formula	symmetry	system	theory	volume [Å3/atom]	measured
ordered SnS0.5Se0.5	P4/mmm	-	optB88-vdW	27.5	-
ordered Sc0.5Al0.5BN2	P3m1	-	PBE+D3(BJ)	10.2	-
theta-TaN	-	under biaxial strain of +2.4% in the (0001) plane	MACE-MPA-0 (machine-learned potential)	11.2	unstrained TaN (P-6m2): volume = 10.78 Å³/atom (diffraction)
Lu3Sc5Se	P-62m	-	PET-OMat-S (machine-learned potential)	24.8	-